| crystal | space group | case | functional | volume [Å³/atom] | observed |
|---|---|---|---|---|---|
| monoclinic SrZrCo$_{4}$As$_{4}$ (strontium zirconium cobalt arsenide) | No. 12 | FM state | GGA-PBEsol | 15.3 | - |
| alpha-Si$_{3}$N$_{4}$ | - | ε$_{biax}$ = -2.4% in the (0001) plane | GFN1-xTB (tight binding) | 11.1 | unstrained Si3N4 (P31c): volume = 10.49 Å³/atom (diffraction) |
| B2 MgAg | No. 221 | - | r²SCAN | 18.0 | volume = 18.16 Å³/atom (diffraction) |
| WSnC2 | P3m1 | - | PET-OMat-S (machine-learned potential) | 14.7 | - |
| trigonal MoSSe | No. 156 | - | PET-OMAD-S+D3(BJ) (machine-learned potential) | 17.4 | - |
| tetragonal Ag$_{6}$InSi (silver indium silicide) | No. 123 | ε$_{biax}$ = +1% in the (001) plane | GGA-PBEsol | 17.0 | - |
| PbH2 | Pnma | - | GGA-PBEsol | 15.5 | - |
| rocksalt AgCl | No. 225 | ε$_{biax}$ = +2.4% in the (111) plane | GFN1-xTB (tight binding) | 21.7 | unstrained AgCl (Fm-3m): volume = 21.33 Å³/atom (diffraction) |
| trigonal intermetallic Co$_{3}$Fe | No. 164 | - | EAM (force field) | 11.2 | - |
| anatase TiO$_{2}$ | No. 141 | ε$_{biax}$ = +2% in the (001) plane | GFN1-xTB (tight binding) | 10.3 | unstrained TiO2 (I41/amd): volume = 11.36 Å³/atom (diffraction) |
| orthorhombic RhIrO$_{4}$ (rhodium iridium oxide) | No. 65 | external pressure of 16 GPa | r²SCAN | 10.0 | - |
| tetragonal Ge$_{5}$C | No. 119 | - | MACE-MPA-0 (machine-learned potential) | 18.8 | - |